{"formula": "IrBiBa2O6", "sg": "Fm-3m", "xc": "DFT-PBEsol", "average volume per atom [Å3/atom]": 15.2}
{"formula": "Ta3Zr4N7", "sg": "C2/m", "xc": "DFT-PBEsol", "average volume per atom [Å3/atom]": 11.2}
{"formula": "ZB indium(III) phosphide", "xc": "vdW-DF-cx", "average volume per atom [Å3/atom]": 26.1, "measured": "volume 25.41 Å³/atom (diffraction)"}
{"formula": "PdSeS", "sg": "Pca21", "case": "under biaxial strain of +3% in the (010) plane", "xc": "rev-vdW-DF2", "average volume per atom [Å3/atom]": 19.5}
{"formula": "MoCrN2", "sg": "Pmm2", "case": "under biaxial strain of -0.5% in the (001) plane", "xc": "vdW-DF-cx", "average volume per atom [Å3/atom]": 9.0}
{"formula": "Cs4ClBr3", "sg": "Cmmm", "xc": "PET-MAD-S 1.6 (machine-learned potential)", "average volume per atom [Å3/atom]": 39.1}
{"formula": "NiIrSi2", "sg": "Pmn21", "xc": "MACE-MPA-0 (machine-learned potential)", "average volume per atom [Å3/atom]": 13.4}
{"formula": "Sc2YN3", "sg": "P-3m1", "case": "under biaxial strain of -4.5% in the (0001) plane", "xc": "MACE-MPA-0 (machine-learned potential)", "average volume per atom [Å3/atom]": 11.7}
{"formula": "rock-salt zirconium mononitride", "case": "+1.5% [001] uniaxial strain", "xc": "DFT-PBEsol", "average volume per atom [Å3/atom]": 11.9, "measured": "unstrained ZrN (Fm-3m): volume 11.99 Å³/atom (diffraction)"}
{"formula": "half-Heusler MnPtSn", "sg": "F-43m", "case": "at 6 GPa", "xc": "DFT-PBE", "average volume per atom [Å3/atom]": 19.0, "measured": "MnPtSn (F-43m) at ambient pressure: volume 20.48 Å³/atom (diffraction)"}
{"formula": "Mg3Zn5O8", "sg": "Amm2", "xc": "DFT (LDA)", "average volume per atom [Å3/atom]": 11.5}
{"formula": "Zr2N2S", "sg": "P63/mmc", "case": "at p = 1.5 GPa", "xc": "PET-MAD-S 1.6+D3(BJ) (machine-learned potential)", "average volume per atom [Å3/atom]": 14.3, "measured": "Zr2N2S (P63/mmc) at ambient pressure: volume 14.47 Å³/atom (diffraction)"}
{"formula": "Al9Ir2", "sg": "P21/c", "case": "-3.6% [001] uniaxial strain", "xc": "DFT-PBE", "average volume per atom [Å3/atom]": 16.1, "measured": "unstrained Al9Ir2 (P21/c): volume 16.23 Å³/atom (diffraction)"}
{"formula": "AlCdS2Cl", "sg": "P2/m", "case": "at p = 4.5 GPa", "xc": "DFT-r2SCAN", "average volume per atom [Å3/atom]": 21.1}
{"formula": "anti-NiAs-type niobium mononitride", "case": "under biaxial strain of -3% in the (11-20) plane", "xc": "DFT-PBE", "average volume per atom [Å3/atom]": 10.3, "measured": "unstrained NbN (P63/mmc): volume 10.55 Å³/atom (diffraction)"}
{"formula": "SrBaO2", "sg": "R-3m", "case": "under biaxial strain of -1.2% in the (11-20) plane", "xc": "PET-OMat-S (machine-learned potential)", "average volume per atom [Å3/atom]": 19.5}